First-principles data

antiperovskite La3InC | PBE | average volume per atom 29.0 Å3/atom
SbAl2NP2 (space group I-4m2) | PBE | ΔEf -0.22 eV atom⁻¹
zirconium(IV) chloride (space group P2/c, #13), uniaxial strain ε = +1.2% along [100] | PBE+D3(BJ) | average volume per atom 27.7 Å3/atom; vs measured: unstrained ZrCl4 (P2/c): volume = 27.82 Å³/atom (diffraction)
ordered In2S1.5Te1.5 (space group C2/m, #12), (100) plane strained biaxially by -1% | rVV10 | average volume per atom 28.5 Å3/atom
ordered W0.5Mo0.5S2, 2D slab | r2SCAN+SOC | ionisation energy 5.92 eV
Ge4 S2 Se1 Te1 (space group Pm, #6), ε = +2% along [100], all other strain components zero | HSE06@PBE | theoretical band gap 1.17 eV
cubic perovskite strontium ferrate(IV) (space group Pm-3m, #221), ferromagnetic (111) sheets with alternating magnetization | PBE (remark: doubtful) | ΔE relative to the FM-initialized calculation 253.6 meV per Fe atom
tungsten diphosphide (space group I4/mmm, #139) | LDA+SOC | average DOS within approximately ±0.2 eV of the Fermi level 0.556 states/eV per atom | average electron speed at the Fermi level 6.620 10⁵ m/s
BFN (space group P4/mmm, #123), input structure: Amm2 (No. 38) | r²SCAN | density 6.412 g cm⁻³ | average nearest-neighbor distance ⟨dNN⟩ 2.150 Å | unit cell dimension a 4.033 Å | c-axis lattice parameter 8.268 Å | shortest Fe nearest-neighbor distance 2.017 Å
ScAlN2 (space group P4/mmm), +0.8% biaxial strain in the (110) plane | LDA | directional harmonic mean hole mass ⟨1/mh*⟩⁻¹ 0.251 m₀ | strain energy Es 1.848 meV/atom | direction-averaged in-plane stress σip (positive for tension) 3.759 GPa
Cu3Au-type HfRh3, (001) plane strained biaxially by -1.2% | SevenNet-l3i5 (machine-learned potential) | wavenumber of the lowest-lying optical phonon at the Brillouin zone centre (negative if imaginary) 91.88 cm⁻¹
cubic germanium monotelluride (space group Fm-3m, #225) | PBE+SOC | incompressibility 49 GPa; vs measured: GeTe (R3m): bulk modulus = 36.7 GPa (resonant ultrasound spectroscopy at room temperature)
ordered AlAs0.5Sb0.5 (space group P4/mmm, #123), pressurized to 4 GPa | LDA | average DOS within approximately ±0.2 eV of the Fermi level 0.502 states/eV per atom
CsCl-type TiRh | PBEsol+SOC | theoretical band gap 0.00 eV; vs measured: TiRh (phase not stated): band gap = 0 eV (a metal, no gap)
Co2 Mo1 Rh1 (space group P3m1, #156) | SevenNet-0 (machine-learned potential) | elastic stiffness c44 33.04 GPa | Poisson's ratio νH in the Hill approximation 0.401 | polycrystalline P-wave velocity 4.804 km s⁻¹ | transverse elastic wave velocity in the polycrystal 1.955 km s⁻¹ | Debye temperature ΘD from the average sound velocity 279.8 K
ordered SnS1.5Se0.5 (space group Cm, #8), (100) plane strained biaxially by +0.75% | MACE-MPA-0+D3(BJ) (machine-learned potential) | average volume per atom 23.2 Å3/atom